| Crystal | Space group | Case | experimental value | Theory | Remark | Result |
|---|---|---|---|---|---|---|
| SrRh2B2N | I4/mmm | - | - | r2SCAN | - | electrical resistivity at 300 K 14.5 uOhm cm |
| VO2 | Fm-3m | - | VO2 (distorted TiO2 type, P21/c): formation enthalpy = -718 kJ/mol | RPA@r2SCAN | - | E_form -2.17 eV per atom |
| dibarium silicate | I4/mmm, #139 | - | - | r2SCAN | - | calculated minimum direct band gap 3.695 eV |
| lanthanum aluminum oxide | Imma, #74 | - | LaAlO3 (rhombohedral perovskite, R-3c): band gap = 5.5 eV (single crystal, 300 K, VUV optical absorption) | rev-vdW-DF2 | - | calculated electronic band gap 3.57 eV |
| BaCrF₆ | R3̄m, #166 | at 4 GPa | - | PBEsol | without LO-TO splitting | highest phonon wavenumber at q = 0 (without LO–TO splitting) 627 cm-1 |
| sinoite (disilicon dinitride oxide) | - | biaxially strained by -0.8% in the (100) plane | unstrained Si2N2O (Cmc21): volume = 11.70 Å³/atom (diffraction) | r2SCAN+D3(BJ)-ATM | - | average volume per atom 11.6 Å^3/atom |
| Mg₃Se₅Zn₂ | R3̄m, #166 | - | - | PBEsol | - | average volume per atom 19.5 Å^3/atom |
| CdZn3Te4 | P-4m2 | -1.6% biaxial strain in the (001) plane | - | CAM-B3LYP | - | calculated minimum direct band gap 4.536 eV |
| GeIn₂Te | I4̄2d, #122 | biaxially strained by +1.6% in the (001) plane | - | SG4 | - | strain energy 2.476 meV atom⁻¹; average in-plane stress (σ_xx + σ_yy)/2 (tensile > 0) 0.791 GPa |
| CoMnZn₄ | P4/mmm, #123 | - | - | SevenNet-l3i5 (machine-learned potential) | doubtful: it relaxed to a cell whose proportions differ from the given one's by over 8% | stiffness matrix element C44 9.60 GPa; isotropic Poisson ratio (VRH) 0.420; longitudinal acoustic velocity (polycrystalline average) 4.022 km s⁻¹; transverse wave speed c_T in a polycrystalline solid 1.493 km s⁻¹; elastic Debye temperature θ_D 211.2 K |
| InLuZn₂ | Fm3̄m, #225 | - | - | PBEsol | doubtful | orientationally averaged unscreened plasma frequency 4.204 eV |
| Co₂CuNb | Fm3̄m, #225 | biaxially strained by +0.75% in the (001) plane | - | LDA | - | calculated electronic band gap 0.00 eV |
| F₆Ra₂Zn | P3̄m1, #164 | lattice parameters set to Ba₂ZnF₆ values | - | PBEsol | - | static dielectric constant ε_0 11.1 |
| BaIO₆Rh | P312, #149 | under +4.5% shear between [112̄0] and [0001] | - | SCAN+rVV10 | - | calculated minimum direct band gap 2.181 eV |
| chalcopyrite magnesium silicon arsenide | - | biaxially strained by -3% in the (110) plane | unstrained MgSiAs2 (I-42d): band gap = 1.83 eV | HSE06 | - | calculated minimum direct band gap 1.562 eV |
| N₃ScY₂ | Immm, #71 | - | - | PBEsol | - | average volume per atom 13.3 Å^3/atom |
| Y2SeS2 | C2/c | - | - | LDA | - | E_form -2.15 eV per atom |
| Ge₄HfTi | Amm2, #38 | biaxially strained by -1.2% in the (001) plane | - | PET-OMat-S (machine-learned potential) | - | lowest optical-branch frequency at the BZ center (negative for an imaginary mode) 86.96 cm-1 |
| As₂Ba₂Mg | Cmc2₁, #36 | - | - | r2SCAN | - | static dielectric constant ε_0 15.8 |
| TlAsF6 | R-3 | - | - | PET-MAD-S 1.6 (machine-learned potential) | - | average volume per atom 15.2 Å^3/atom |
| 2H-tungsten(IV) telluride | - | ε_[0001] = +1.6%, uniaxial | - | vdW-DF-cx | - | strain energy 1.335 meV atom⁻¹; longitudinal stress in uniaxial tension (+) or compression (−) 0.983 GPa |
| lithium metavanadate | Cm, #8 | - | - | r2SCAN+D3(BJ)-ATM | - | lowest optical-branch frequency at the BZ center (negative for an imaginary mode) 16.84 cm-1; mean electronic dielectric constant ε_∞ 2.818; long-wavelength index of refraction (isotropic average) 1.679 |
| LaPSeSr | R3m, #160 | biaxially strained by +1.6% in the (0001) plane | - | r2SCAN | - | calculated electronic band gap 1.40 eV |
| Ca2ZrO4 | Pbam | - | - | PBEsol | - | static dielectric constant ε_0 19.4 |
| CdO₂Sr | P4/mmm, #123 | - | - | SCAN | - | average volume per atom 15.6 Å^3/atom |
| Ta5ZrCN2 | P3m1 | - | - | TM | doubtful: it includes the strain energy of another functional's geometry | E_form -0.90 eV per atom |
| C₂LaTa | R3̄m, #166 | - | - | r2SCAN | - | ρλ perpendicular to the c-axis 29.06 10⁻¹⁶ Ω m²; bulk resistivity × MFP, c direction 21.41 10⁻¹⁶ Ω m² |
| Ca2BeN2 | I4/mmm | - | - | PET-OMAD-S (machine-learned potential) | - | average volume per atom 14.2 Å^3/atom |
| Hg2Zn2S3Te | P3m1 | - | - | MACE-MPA-0 (machine-learned potential) | without LO-TO splitting | highest phonon wavenumber at q = 0 (without LO–TO splitting) 294 cm-1 |
| AlIn₂N₄Sc | Cmmm, #65 | - | - | PBEsol | - | G_VRH 117.0 GPa; Hill-averaged Young's modulus 294.4 GPa; isotropic Poisson ratio (VRH) 0.258; longitudinal acoustic velocity (polycrystalline average) 7.380 km s⁻¹; transverse wave speed c_T in a polycrystalline solid 4.214 km s⁻¹ |
| Ba2NbO4 | I4/mmm | - | - | r2SCAN+rVV10 | - | E_form -3.09 eV per atom |
| Mg₂PbPtSr | I4mm, #107 | - | - | HSE06 | - | lowest optical-branch frequency at the BZ center (negative for an imaginary mode) 56.97 cm-1 |